Computed values

Compound; Space group; Case; observed; Functional; Remark; Result
chalcopyrite AgTlSe₂; -; -; -; PBEsol; -; lowest optical phonon at the zone centre (negative if imaginary) 26.98 cm⁻¹
Hg2Mg2S3Se; Pmm2; -; -; PBEsol; -; formation energy -0.77 eV per atom
tetragonal B₂NAs; P4̄m2, No. 115; pressure: 2.5 GPa; -; r2SCAN; without LO-TO splitting; highest zone-center phonon 869 cm⁻¹
orthorhombic ordered In₀.₄Ga₀.₂Al₀.₄As; Imm2, No. 44; -; -; r2SCAN; -; hole mass (harmonic mean over directions) 0.158 m_e
tetragonal NbPO₅ (niobium oxyphosphate); P4/nmm, No. 129; (100) plane strained biaxially by +0.8%; unstrained NbPO5 (P4/n): volume = 11.97 Å³/atom (298 K, diffraction); r2SCAN+D3(BJ)-ATM; -; volume 12.2 Å³ per atom
monoclinic CdN₆; C2, No. 5; -; -; HSE06; -; highest zone-centre vibration of the computed cell 2237 cm⁻¹
tetragonal Rb₂MnSnS₄; I4̄2m, No. 121; -; -; r2SCAN; -; computed band gap 2.06 eV
Ga2O3; Pbcn; -2% uniaxial strain along [001]; unstrained Ga2O3 (β, C2/m): smallest direct gap = 4.9 eV (ARPES); DD-r2SCANH; -; computed smallest direct gap 5.628 eV
In2GaAs2P; Cm; -; -; AK13; -; electron effective mass 0.08 electron masses
trigonal GeP (germanium phosphide); P3̄m1, No. 164; -; GeP (C2/m): volume = 20.75 Å³/atom (90 K, diffraction); optB86b-vdW; doubtful: it relaxed to a cell whose proportions differ from the given one's by over 8%; volume 20.3 Å³ per atom
ZnAlPO; Pca21; -; -; PBEsol; -; volume 15.4 Å³ per atom
cubic BaAg₄La; F4̄3m, No. 216; -; -; r2SCAN; -; formation energy -0.12 eV per atom
Nb2Mo4IrGa; Pm; -; -; PBEsol; -; volume 15.5 Å³ per atom
orthorhombic YPb₂; Cmcm, No. 63; (100) plane strained biaxially by -1.5%; -; HSEsol+SOC; -; "density of states within about 0.2 eV of the Fermi level 0.490 states/eV per atom; energy relative to the unstrained cell 3.141 meV/atom; mean in-plane stress, positive in tension -1.313 GPa"
tetragonal ordered Mg₀.₄Cd₀.₆Te; I4̄m2, No. 119; -; -; r2SCAN+D4; -; static dielectric constant 9.0
MoRu3Al2; P4/mmm; -; -; PET-OMAD-S (machine-learned potential); -; highest zone-centre vibration of the computed cell 365.8 cm⁻¹
1T-vanadium diselenide; P3̄m1, No. 164; (0001) plane strained biaxially by -1.6%; -; r2SCAN+D3(BJ); -; lowest optical phonon at the zone centre (negative if imaginary) 135.7 cm⁻¹
orthorhombic Cs₂HgI; Cmcm, No. 63; -; -; r2SCAN; -; formation energy -1.05 eV per atom
rhombohedral MgAl₂S₄ (magnesium thioaluminate); R3̄m, No. 166; -; -; rev-vdW-DF2; -; formation energy -1.33 eV per atom
tetragonal ordered Sr₀.₅Ca₀.₅Se₃; P4̄, No. 81; -; -; AM05; -; volume 24.4 Å³ per atom
Re2CoSn3; Cmmm; on the lattice of Mn2CoSn3; -; WC; doubtful: the result may owe much to the strain of another method's geometry; "density of states within about 0.2 eV of the Fermi level 1.034 states/eV per atom; spin polarisation near the Fermi level -38.78 %; largest spin moment on one atom 0.822 μB"
triclinic ZnCuP₂O₇; P1, No. 1; -; -; PBEsol; -; bulk modulus 94 GPa
γ-GeTe; Pnma; -; GeTe (Fm-3m): volume = 26.81 Å³/atom (diffraction); MACE-MPA-0 (machine-learned potential); doubtful; volume 27.4 Å³ per atom
hexagonal ordered Sn₀.₅Ge₀.₅; P6₃mc, No. 186; -; -; TM; doubtful: the cell isn't fully relaxed; computed band gap 0.00 eV
cubic antiperovskite Sr3SiO; Pm-3m; -; Sr3SiO (Pnma): volume = 25.54 Å³/atom (diffraction); SevenNet-l3i5 (machine-learned potential); -; volume 26.2 Å³ per atom
tetragonal Ir₃Ga₂Al; P4/mmm, No. 123; -; -; PBEsol; -; "resistivity times mean free path, ρλ (in the basal plane) 20.91 10⁻¹⁶ Ω m²; resistivity times mean free path, ρλ (along c) 22.05 10⁻¹⁶ Ω m²; Poisson's ratio (Hill average) 0.365; longitudinal speed of sound in a polycrystal 4.766 km/s; transverse speed of sound in a polycrystal 2.199 km/s; elastic Debye temperature 308.7 K"
tetragonal LaAlGe (lanthanum aluminum germanide); I4₁md, No. 109; -; volume = 23.23 Å³/atom (diffraction); PBEsol; -; volume 22.8 Å³ per atom
Hf5Hg; P4/mmm; -; -; PBEsol; -; formation energy -0.07 eV per atom
hexagonal ScHf₂B₆; P6/mmm, No. 191; -; -; PET-OMAD-S (machine-learned potential); -; volume 9.8 Å³ per atom
monoclinic MgLa₂HfO₆; C2/m, No. 12; -; -; r2SCAN; -; "lowest optical phonon at the zone centre (negative if imaginary) 84.79 cm⁻¹; mean electronic relative permittivity 4.378; long-wavelength refractive index (mean over directions) 2.092"
tetragonal ordered In₀.₇₅Ga₀.₂₅Bi; I4̄2m, No. 121; -; -; PBEsol; -; volume 36.3 Å³ per atom
monoclinic Y₂SiTe; C2/m, No. 12; -; -; MACE-MPA-0 (machine-learned potential); -; volume 27.3 Å³ per atom